{"formula": "C₂₀H₈N₂S₄", "sg": "P2₁", "case": "at 3 GPa", "xc": "HSE06+D3(BJ)", "V/N [Å³ per atom]": 10.3, "lab value": "C20H8N2S4 (P21) at ambient pressure: volume 12.16 Å³/atom (298 K, diffraction)"}
{"formula": "TlAuSe", "sg": "P4/nmm", "xc": "rev-vdW-DF2", "V/N [Å³ per atom]": 24.6}
{"formula": "AgBi", "sg": "P63/mmc", "xc": "DFT (r2SCAN)", "V/N [Å³ per atom]": 25.6}
{"formula": "V₃PdCu", "sg": "I4mm", "case": "-1.5% biaxial strain in the (001) plane", "xc": "DFT (r2SCAN)", "V/N [Å³ per atom]": 13.1}
{"formula": "Ta₂Cd", "sg": "I4/mmm", "xc": "PET-OMat-S (machine-learned potential)", "V/N [Å³ per atom]": 19.1}
{"formula": "MgGa₂", "sg": "I4/mmm", "xc": "DFT (r2SCAN)", "V/N [Å³ per atom]": 18.3, "lab value": "MgGa2 (P63/mmc): volume 19.01 Å³/atom (diffraction)"}
{"formula": "Sc₃Rh₂Pt", "sg": "P4/mmm", "case": "-1% biaxial strain in the (001) plane", "xc": "PET-OMAD-S (machine-learned potential)", "V/N [Å³ per atom]": 16.4}
{"formula": "TiReS4", "sg": "P-3m1", "xc": "rev-vdW-DF2", "V/N [Å³ per atom]": 18.4}
{"formula": "Rb2MoOCl5", "sg": "I4mm", "xc": "DFT (r2SCAN)", "V/N [Å³ per atom]": 27.3}
{"formula": "PPbF₇", "sg": "P1̄", "xc": "rVV10", "V/N [Å³ per atom]": 12.7}
{"formula": "Sr₃Cu₂Zn₂As₄", "sg": "P3̄m1", "case": "+2.4% biaxial strain in the (0001) plane", "xc": "SevenNet-l3i5 (machine-learned potential)", "V/N [Å³ per atom]": 23.5}
{"formula": "KLuO₂", "sg": "P6₃/mmc", "case": "at 5 GPa", "xc": "OFR2", "V/N [Å³ per atom]": 14.3}